Within PBE+U, As$_4$Gd$_5$Ni$_9$P$_3$ (P$\bar{6}$) is found to have an atomic volume of 16.0 Å^3/atom. CaCoO$_2$ (P4/mmm) was studied in SevenNet-l3i5 (machine-learned potential), where its atomic volume equals 12.2 Å^3/atom. O$_7$Pb$_2$Y$_2$ (Fd$\bar{3}$m) was studied in r2SCAN, where its atomic volume equals 13.9 Å^3/atom. BaC$_8$ (Fddd) was studied in PBE, where its atomic volume equals 12.5 Å^3/atom. Within GFN1-xTB (tight binding), As$_2$GaIn$_2$P$_5$ (R3m) is found to have an atomic volume of 22.5 Å^3/atom. Within PBEsol, C$_3$Li$_2$Sn$_2$ (R3m) is found to have an atomic volume of 13.9 Å^3/atom. AgInSe$_2$ (P4/nmm) (+1.5% biaxial strain in the (001) plane) was studied in PBEsol, where its atomic volume equals 22.1 Å^3/atom. Experimentally, unstrained AgInSe2 (I-42d) has a volume of 27.27 Å³/atom (diffraction). Co$_2$Pd$_3$Si$_{10}$ (I4/mmm) was studied in vdW-DF, where its atomic volume equals 15.8 Å^3/atom.